Calculated properties

Formula	Symmetry	Case	Method	Result	observed
intermetallic SrCa2Ga4	Immm	-	DFT-PBEsol	formation energy -0.48 eV/atom	-
tantalum diboride	P6/mmm	on the lattice of CrB2	SevenNet-0 (machine-learned potential)	bulk modulus 512 GPa	TaB2 (AlB2-type hexagonal, P6/mmm): bulk modulus 336.3 GPa (powder, equation of state from high-pressure X-ray diffraction)